| Compound | Symmetry | Theory | Remark | Cell volume per atom [Å^3/atom] | measured |
|---|---|---|---|---|---|
| rhombohedral ScYLa₂O₆ | R3 | r²SCANh | - | 15.1 | - |
| AlGa3P2As2 | P-1 | r²SCAN+D4 | - | 21.6 | - |
| monoclinic Ga₂In₂P₃As | Cm | PBEsol | - | 23.3 | - |
| anatase-type zirconia | I4₁/amd | r²SCAN | - | 14.4 | ZrO2 (P21/c): volume 11.72 Å³/atom (diffraction) |
| orthorhombic AlGa₂Sb₃ | Cmc2₁ | HSE06 | - | 29.1 | - |
| CdHg2Zn2S5 | R3m | r²SCAN | - | 23.2 | - |
| rhombohedral MoTa₆ | R3̄ | r²SCAN | - | 17.7 | - |
| tetragonal Al₂RhRu | P4/mmm | r²SCAN | - | 13.2 | - |
| Sr2AcYO4I2 | Amm2 | HSE06 | - | 24.6 | - |
| tetragonal Pd₄Mo₄V₃Ti | I4mm | PBEsol | - | 14.5 | - |
| BaMgAuGa2 | Imm2 | PBEsol | - | 23.0 | - |
| SrAs2Se2S2 | P1 | TM | - | 26.8 | - |
| orthorhombic BiCa₂SbO₇ | Imma | PBEsol | - | 13.5 | - |
| hexagonal Ni₃Ti₇ | P6₃mc | r²SCAN | - | 15.2 | - |
| orthorhombic ordered Hg₀.₅Zn₀.₅S | Pmc2₁ | r²SCAN+D3(BJ)-ATM | - | 22.3 | - |
| Cs2PbF6 | P-3m1 | r²SCAN | - | 19.9 | - |
| orthorhombic Sn₂CoFeCu | Pmma | r²SCAN | doubtful | 15.9 | - |
| Hf2ZrRu3Ge2Si | Amm2 | HISS | - | 15.7 | - |
| ZrPdPtSi2 | I-4m2 | r²SCAN | - | 16.0 | - |
| Ce4N2Se3 | C2/c | SevenNet-0 (machine-learned potential) | - | 23.5 | - |
| orthorhombic Ni₅PdFe₃Mn | Pmm2 | SevenNet-l3i5 (machine-learned potential) | - | 11.7 | - |
| orthorhombic MoCl₃Br | Immm | r²SCAN+rVV10 | - | 24.2 | - |
| orthorhombic RuB₂ (ruthenium diboride) | Pmmn | r²SCAN | - | 9.0 | volume 8.97 Å³/atom (diffraction) |
| tetragonal Cu₂NiIr | P4mm | PBEsol | - | 11.9 | - |